{"compound": "PbWS4", "space_group": "I41/a", "method": "DFT (PBEsol)", "average volume per atom [Å³/atom]": 25}
{"compound": "cubic CsPbF3", "space_group": "Pm-3m", "system": "-1% uniaxial strain along [111]", "method": "MACE-MPA-0 (machine-learned potential)", "average volume per atom [Å³/atom]": 24, "expt.": "unstrained CsPbF3 (Pm-3m): volume 22.12 Å³/atom (diffraction)"}